Calculated properties

| Compound | Space group | Case | Functional | Remark | Result | expt. |
|---|---|---|---|---|---|---|
| Au2AgZn | P4mm | - | r²SCAN+SOC | - | near-Fermi-level density of states (DOS, window half-width ≈ 0.2 eV) 0.260 states/eV per atom; mean Fermi velocity ⟨v_F⟩ 11.56 10⁵ m/s | - |
| CaBe3 | P63/mmc | - | LDA | - | near-Fermi-level density of states (DOS, window half-width ≈ 0.4 eV) 0.453 states/eV per atom | - |
| magnesium orthogermanate | #74 | - | PBEsol | - | incompressibility 154 GPa | Mg2GeO4 (Pnma): bulk modulus 120 GPa (Brillouin spectroscopy) |
| hafnium(IV) nitride | #166 | - | HSE06 | - | calculated E_g (direct) 2.591 eV | Hf3N4 (cubic Th3P4 type, I-43d): band gap 1.8 eV (nearly direct; spectroscopy combined with theory, soft X-ray spectroscopy) |
| RhPt | Pm-3m | - | PBEsol+DMFT | - | calculated band gap E_g 0.00 eV | - |
| Fr2NaTl3Cl6 | #38 | - | HLE17 | - | directionally averaged hole effective mass (harmonic mean) 1.138 m_e | - |
| PdSe2Br6 | #2 | at 4 gigapascals | r²SCAN+D3(BJ) | - | unit-cell edge length a 3.926 Å; b lattice parameter 7.274 Å; c-axis lattice parameter 8.557 Å; density 5.370 g cm⁻³; average distance from each atom to its closest neighbor 2.361 Å | - |
| NbFeNiSi2 | #119 | - | HSE06 | - | calculated band gap E_g 0.00 eV | - |
| Re3SnGe2 | P6/mmm | on the lattice of Mn3SnGe2 | HSE12s | doubtful: it relaxed to a cell whose proportions differ from the given one's by over 8%; without LO-TO splitting | highest Γ-point phonon frequency 187 cm-1 | - |
| ZrVP | #139 | - | HSE06 | without LO-TO splitting | highest Γ-point phonon frequency 393 cm-1 | - |
| YTi2Mn3 | #123 | lattice parameters set to YTi2Ru3 values | r2SCAN | doubtful | average distance from each atom to its closest neighbor 2.681 Å; first-shell ⟨d⟩ at the Mn site 2.880 Å | - |
| Ca7Be | P-6m2 | - | r2SCAN | - | density 1.585 g cm⁻³; average distance from each atom to its closest neighbor 3.696 Å; unit-cell edge length a 7.603 Å; c-axis lattice parameter 6.060 Å; mean nearest-neighbour (NN) distance of beryllium for a coordination number of 12 3.745 Å; mean nearest-neighbour (NN) distance of calcium for a coordination number of 12 3.776 Å | - |
| MgTa2Zr | #99 | - | r2SCAN | - | near-Fermi-level density of states (DOS, window half-width ≈ 0.2 eV) 0.928 states/eV per atom; ħω_p (directional average) 4.573 eV; intraband plasma energy for polarisation parallel to the basal plane 5.250 eV; ρ × λ (directional average) 10.29 10⁻¹⁶ Ω m²; ρλ figure of merit for basal-plane transport 7.814 10⁻¹⁶ Ω m²; ρλ along the c-axis 28.09 10⁻¹⁶ Ω m² | - |
| InGaO3 | #54 | lattice parameters set to BiGaO3 values | PBEsol | - | calculated band gap E_g 0.66 eV | unstrained InGaO3 (β-Ga2O3 type, C2/m): band gap 3.3 eV (approximate) |
| PdPbF6 | R-3m | - | PBEsol | - | atomic volume 13.3 Å^3/atom | - |
| Ta2NbN3 | #190 | - | PET-OMat-S (machine-learned potential) | - | incompressibility 303 GPa | - |
| LiScSn2O6 | #146 | - | PET-OMat-S (machine-learned potential) | without LO-TO splitting | highest Γ-point phonon frequency 647 cm-1 | - |
| Al2BNP2 | #8 | - | PET-MAD-S 1.6 (machine-learned potential) | without LO-TO splitting | highest Γ-point phonon frequency 816 cm-1 | - |
| SnB2TiS6 | #148 | (0001)-plane biaxial strain: +1%, cell clamped out of plane | HSEsol | - | calculated band gap E_g 0.91 eV | - |
| La3In2 | #71 | -2.4% isotropic strain within the (010) plane | HSEsol+SOC | - | calculated band gap E_g 0.00 eV | - |
| Pb5Si3 | #8 | - | PET-OMAD-S (machine-learned potential) | - | lowest optical phonon frequency at Γ (imaginary shown as negative) 14.18 cm-1 | - |
| Ga2AlP2As | #164 | at 6 gigapascals | r2SCAN | - | lowest optical phonon frequency at Γ (imaginary shown as negative) 79.66 cm-1 | - |
| Cs2MgH4 | #139 | +1.2% isotropic strain within the (100) plane | HISS | - | calculated band gap E_g 4.39 eV | - |
| RhPt2Zn | #65 | - | rev-vdW-DF2 | - | E_form -0.30 eV/atom | - |
| NaLiSn2Br6 | R3 | - | PET-OMat-S (machine-learned potential) | - | E_form -1.22 eV/atom | - |
| KAgAlGaS4 | #82 | - | PBEsol | - | atomic volume 23.1 Å^3/atom | - |
| TiAlSb | #129 | - | HSE06 | - | near-Fermi-level density of states (DOS, window half-width ≈ 0.2 eV) 0.648 states/eV per atom | - |
| ordered LaHf0.5Zr0.5NO2 | #5 | - | MS1 | doubtful: it includes the strain energy of another functional's geometry | E_form -2.94 eV/atom | - |
| CaB2C2 | #140 | - | PET-OMAD-S (machine-learned potential) | - | E_form -0.36 eV/atom | - |
| NaIn2I3 | #71 | -1.5% isotropic strain within the (010) plane | PBEsol | - | calculated E_g (direct) 1.596 eV | - |
| MgCdSi2Sb4 | I-4 | - | r2SCAN | - | E_form -0.06 eV/atom | - |
| CrAg5 | #65 | - | PET-OMat-S (machine-learned potential) | - | lowest optical phonon frequency at Γ (imaginary shown as negative) 88.04 cm-1 | - |